Q: What does PBEsol give for Na2TaNbO6 (sodium tantalum niobium oxide) [R3, #146] (remark: doubtful)?
A: The hole effective mass (harmonic mean over directions) is 4.667 m0.

Task: estimate the PBE+D3(BJ) result for Sb2Te3 [Pnma, #62].
Answer: hole effective mass (harmonic mean over directions) 1.316 m0, Hill shear modulus 11.63 GPa, E_VRH 30.68 GPa and Poisson's ratio (Voigt–Reuss–Hill average) 0.319
When Sb2Te3 (R-3m) is measured, the hole mass is 0.34 m_e (300 K), the shear modulus is 18 GPa (polycrystal, 300 K, resonant ultrasound) and the Young's modulus is 45 GPa (polycrystal, 300 K, resonant ultrasound).

Q: What does PBE give for Ga3Al3P4As2 [Pmm2, #25]?
A: The hole effective mass (harmonic mean over directions) is 0.231 m0.

Task: estimate the PBEsol result for Sc3Al2N5 [Immm] (+4.5% shear strain between [100] and [001]).
Answer: hole effective mass (harmonic mean over directions) 0.410 m0, strain energy per atom 7.404 meV/atom and τ 5.279 GPa

Task: estimate the PW91 result for Cu2InGaO4 [P-3m1] (at 3 GPa) (remark: doubtful).
Answer: hole effective mass (harmonic mean over directions) 2.957 m0

Task: estimate the AM05 result for ScPb2SbO6 [Imm2, #44] (-2.4% (100) biaxial strain).
Answer: hole effective mass (harmonic mean over directions) 0.619 m0

Q: What does LDA+U give for MgZr2O5 (magnesium zirconium oxide) [Cmcm, #63] (remark: doubtful)?
A: The hole effective mass (harmonic mean over directions) is 1.326 m0.

Q: What does PBEsol give for TiSiO4 [C2, #5] (remark: doubtful)?
A: The hole effective mass (harmonic mean over directions) is 1.691 m0.

Task: estimate the PBEsol result for Sc2AlN3 [Imm2] (on the lattice of In2AlN3).
Answer: hole effective mass (harmonic mean over directions) 2.182 m0

Task: estimate the PBEsol result for ScInGa2O6 (scandium indium gallium oxide) [R3, #146] (-3.6% axial strain along [1-100] at fixed cross-section) (remark: doubtful).
Answer: hole effective mass (harmonic mean over directions) 1.832 m0

Task: estimate the revPBE result for WMoO6 (tungsten molybdenum oxide) [Pm, #6] (-3% (001) biaxial strain).
Answer: hole effective mass (harmonic mean over directions) 1.663 m0

Task: estimate the LDA result for Sc4In2GaAlN8 [Cm] (remark: doubtful).
Answer: hole effective mass (harmonic mean over directions) 0.575 m0

Task: estimate the non-SCC DFTB+LJ (tight binding) result for hexagonal BN (+1% (0001) biaxial strain) (remark: doubtful).
Answer: hole effective mass (harmonic mean over directions) 0.991 m0

Q: What does PBE give for AgVO3 (silver vanadium oxide) [Fd-3m, #227]?
A: The hole effective mass (harmonic mean over directions) is 0.777 m0.

Q: What does PBEsol give for Sc2GaAl3N6 (scandium gallium aluminum nitride) [P-1, #2]?
A: The hole effective mass (harmonic mean over directions) is 0.367 m0.

Task: estimate the GFN1-xTB (tight binding) result for beta-SiC (under uniaxial strain of +1% in the [110] direction).
Answer: hole effective mass (harmonic mean over directions) 0.724 m0, strain energy per atom 1.217 meV/atom and longitudinal stress in uniaxial tension (+) or compression (−) 3.464 GPa
In the lab, unstrained SiC (3C, F-43m) shows a hole mass of 0.45 m_e.